First-principles data

compound	symmetry	functional	remark	volume [A^3/atom]	experiment
tetragonal CaOPbPo	P4/nmm	HSE06 hybrid DFT	-	26.5	-
Cu2SiS2Se	Imm2	HSE06 hybrid DFT	-	18.9	-
tetragonal CuPd4	I4/mmm	r2SCAN meta-GGA	-	14.3	-
wurtzite CdO	P63mc	DFT (PBEsol)	-	16.1	CdO (Fm-3m): volume = 12.94 Å³/atom (diffraction)
orthorhombic Ge2PtRh	Pmn2_1	DFT (PBEsol)	-	15.5	-
orthorhombic Ni5Ru	Pmmn	CHGNet 0.3.0 (machine-learned potential)	-	11.3	-
cubic Fe5Mn3Nb8	Pm-3m	r2SCAN meta-GGA	-	14.4	-
orthorhombic CaN3Ti2	Immm	DFT (PBEsol)	-	11.6	-
Mg2Sc2Zr	I4/mmm	PET-OMAD-S (machine-learned potential)	-	22.8	-
cubic CoV	Pm-3m	MEAM (force field)	-	11.3	-
PbZrF6	Cmme	PET-OMat-S (machine-learned potential)	-	14.7	-
monoclinic SeTe2Ti3	C2/m	r2SCAN+D3(BJ)	-	21.2	-
Cu3VS2Te2	Cmm2	PET-MAD-S 1.6 (machine-learned potential)	-	22.5	-
orthorhombic Cs2KLi3O12Se3	Imm2	SevenNet-0 (machine-learned potential)	-	20.2	-
Pt5Ag3	Amm2	EAM (force field)	-	15.2	-
Mg5CdSSe5	P31m	r2SCAN meta-GGA	-	26.0	-
monoclinic Ba3O8Sn2Sr	Cm	rigid-ion Morse (force field)	doubtful	16.0	-
hexagonal As3MgNi6P	P-6m2	MACE-MPA-0 (machine-learned potential)	-	13.1	-
rhombohedral Al3Co4Si	R3	PET-OMat-S (machine-learned potential)	-	11.7	-
tetragonal CrHf2Ir	P4/mmm	MACE-MPA-0 (machine-learned potential)	-	17.1	-
orthorhombic Cu2V	Immm	r2SCAN meta-GGA	-	12.0	-
InAl5Te3Se3	Cm	r2SCAN+D3(BJ)	-	29.2	-
Heusler CuNi2Sn	-	r2SCAN meta-GGA	-	13.0	volume = 13.05 Å³/atom (diffraction)
monoclinic Ba3O8Sr3Ti	C2/m	HSE06 hybrid DFT	-	18.4	-